Calculations on In3Ru [P42/mnm, No. 136] with BLYP yield a longitudinal wave velocity v_l of 3.95 km/s, a transverse sound velocity of 2.26 km/s and a Debye temperature (Θ_D) of 255 K. In the lab, it shows a Debye temperature of 258 K (single crystal, calorimetric, specific heat).
Calculations on Al5Co2 [P63/mmc, No. 194] with BEEF-vdW yield an average volume per atom of 13.8 Å³ per atom. In the lab, it shows a volume of 13.67 Å³/atom (diffraction).
With r2SCAN, corrected for spin-orbit coupling, we obtain for F12H24N6O12S3Sb4 [P3, No. 143] a formation energy of -1.31 eV/atom.
With revTPSS, we obtain for rock-salt LaP an average volume per atom of 27.5 Å³ per atom. In the lab, it shows a volume of 27.34 Å³/atom (diffraction).
With rev-vdW-DF2, we obtain for CdSb [Pbca, No. 61] a lattice parameter a of 6.553 Å, a cell parameter along the b axis of 8.339 Å and a lattice parameter c of 8.622 Å. In the lab, it shows a = 6.47 Å (300 K, on the paper's own axes).
Calculations on L12-ordered IrMn3 with vdW-DF3-opt2 yield a total magnetic moment per atom of 0.32 μB/atom.
With PBE0, we obtain for Tl6SeI4 [P4/mnc] a formation energy of -0.68 eV/atom. Measurements on it find a formation enthalpy of -609.7 kJ/mol (298 K, EMF).
With r2SCAN+D4, we obtain for AsCuPbS3 [Pmn21, No. 31] a static relative permittivity of 18.8. Experimentally, it has a static permittivity of 40 (seligmannite, 295 K, at 2 GHz).